{"formula": "KGa2", "sg": "Imma", "xc": "DFT-PBE", "density [g/cm³]": 3.80, "energy above competing phases [meV/atom]": 71, "cohesive energy [eV/atom]": 2.14, "states at Fermi level [per eV per atom]": 0.62}
{"formula": "RbKBr6", "sg": "P2/m", "xc": "DFT-r2SCAN", "net moment [μB/atom]": 0.0}
{"formula": "Si4O7S", "sg": "R3m", "xc": "r2SCAN+rVV10", "net moment [μB/atom]": 0.0}
{"formula": "SrPt9Sb2P3", "sg": "P63/mmc", "xc": "DFT-r2SCAN", "computed band gap [eV]": 0.0}
{"formula": "SrInI", "sg": "P-3m1", "xc": "r2SCAN+rVV10", "computed band gap [eV]": 0.0}
{"formula": "PbSe2", "sg": "I4/mcm", "xc": "r2SCAN with spin-orbit coupling", "band gap by r2SCAN with spin-orbit coupling [eV]": 0.00, "topological band gap by r2SCAN [eV]": 0.00}
{"formula": "NaPt", "sg": "P63/mmc", "xc": "r2SCAN+rVV10", "density [g/cm³]": 7.71, "cohesive energy [eV/atom]": 3.53, "states at Fermi level [per eV per atom]": 0.412}
{"formula": "Na2Pd", "sg": "I4/mcm", "xc": "DFT-r2SCAN", "density [g/cm³]": 3.62, "energy above competing phases [meV/atom]": 10, "cohesive energy [eV/atom]": 2.17, "states at Fermi level [per eV per atom]": 0.28}
{"formula": "K3AsS4", "sg": "R3c", "xc": "DFT-r2SCAN", "density [g/cm³]": 2.36, "energy above competing phases [meV/atom]": 14, "cohesive energy [eV/atom]": 3.19}
{"formula": "Ac3InO6", "sg": "R-3", "xc": "DFT-r2SCAN", "density [g/cm³]": 8.06, "energy above competing phases [meV/atom]": 69, "cohesive energy [eV/atom]": 6.13}
{"formula": "PdH", "sg": "R3m", "xc": "DFT-r2SCAN", "energy of formation [eV/atom]": -0.1}
{"formula": "LuCoC", "sg": "P42/mmc", "xc": "r2SCAN+rVV10, from the Fermi surface", "mean plasma frequency [eV]": 2.64}
{"formula": "LuMgPd", "sg": "P-62m", "xc": "DFT-r2SCAN", "width of the hyperbolic range of photon energy [eV]": 0.00, "chroma C*": 7, "lightness L*": 83, "redness a*": -2, "yellowness b*": 6, "least plasma energy over polarisations [eV]": 3.03}
{"formula": "Ba4CdSn6", "sg": "P-6m2", "xc": "DFT-PBE", "density [g/cm³]": 5.56, "energy above competing phases [meV/atom]": 40, "cohesive energy [eV/atom]": 3.06, "states at Fermi level [per eV per atom]": 0.53}
{"formula": "In3SBr7", "sg": "P3m1", "xc": "r2SCAN+rVV10, averaged at 300 K", "mean hole mass [mₑ]": 4.58}
{"formula": "ZnNBr2", "sg": "P2/m", "xc": "DFT-HSE06", "computed band gap [eV]": 3.6}
{"formula": "NaScCl4", "sg": "P2/m", "xc": "HSE06+D3", "net moment [μB/atom]": 0.0}
{"formula": "Li3Fe2O5", "sg": "C2/m", "xc": "DFT-r2SCAN", "largest atomic moment [μB]": 3.45, "magnetisation [T]": 0.00, "lead of parallel spins over the best other order [meV per magnetic atom]": -147}
{"formula": "Sc2TeO6", "sg": "P-31m", "xc": "DFT-HSE06", "computed band gap [eV]": 3.7}
{"formula": "defect chalcopyrite CdGa2S4", "sg": "I-4", "xc": "DFT-r2SCAN", "density-of-states mass of the electrons [mₑ]": 0.24, "electron mass in the lightest direction [mₑ]": 0.23, "electron mass in the heaviest direction [mₑ]": 0.29, "electrons' distance to the next band at their edge [eV]": 1.21, "density-of-states mass of the holes [mₑ]": 4.99, "hole mass in the lightest direction [mₑ]": 1.21, "expt.": "electron mass = 0.19 m_e (single crystal, in the basal plane, 10 K, analysis of measured exciton spectra), hole mass = 0.59 m_e (single crystal, 10 K, analysis of measured exciton spectra)"}
{"formula": "KNaO", "sg": "F-43m", "xc": "DFT-r2SCAN", "net moment [μB/atom]": 0.0}
{"formula": "CsY(SO3)2", "sg": "Pa-3", "xc": "DFT-r2SCAN", "net moment [μB/atom]": 0.0}
{"formula": "Li2AgSn2", "sg": "I41/amd", "xc": "DFT-r2SCAN", "net moment [μB/atom]": 0.0}
{"formula": "BaMg2Cd4", "sg": "I4/mmm", "xc": "r2SCAN+rVV10", "share of sunlight that a flat surface absorbs [%]": 29, "plasmonic quality −ε1/ε2 at 800 nm": 0.40}
{"formula": "AlGe3Si6", "sg": "Imm2", "xc": "PBEsol, at 300 K with vibrations", "volume at 300 K with vibrations by PBEsol [Å³ per atom]": 21.33}
{"formula": "HoScNb2C4", "sg": "Imma", "xc": "DFT-r2SCAN", "density [g/cm³]": 7.40, "states at Fermi level [per eV per atom]": 0.14}
{"formula": "AlSiSbTe", "sg": "P3m1", "xc": "DFT-r2SCAN", "energy of formation [eV/atom]": -0.2}
{"formula": "CsBaScBr6", "sg": "P21", "xc": "r2SCAN+rVV10", "net moment [μB/atom]": 0.0}
{"formula": "CsCl-type ScPt", "xc": "DFT-r2SCAN", "least plasma energy over polarisations [eV]": 7.44, "share of sunlight that a flat surface absorbs [%]": 34, "plasmonic quality −ε1/ε2 at 633 nm": 0.98, "reflectance at 633 nm [%]": 64, "transmittance of daylight through a film 10 nm thick [%]": 57, "contrast of the reflectance between polarisations at 633 nm [points]": 0}
{"formula": "NdNbO4", "sg": "C2/c", "xc": "PBEsol, Reuss's bound at 300 K", "Reuss bulk modulus at 300 K by PBEsol [GPa]": 121.4}
{"formula": "SnSbTe2", "sg": "R-3m", "xc": "DFT-r2SCAN", "share of sunlight that a flat surface absorbs [%]": 20, "plasmonic quality −ε1/ε2 at 300 nm": 2.65, "reflectance at 300 nm [%]": 77, "transmittance of daylight through a film 10 nm thick [%]": 18, "contrast of the reflectance between polarisations at 300 nm [points]": 12}
{"formula": "Pd2AuH2", "sg": "I4/mmm", "xc": "isotropic Eliashberg theory in PBEsol", "superconducting temperature by isotropic Eliashberg theory [K]": 11.8}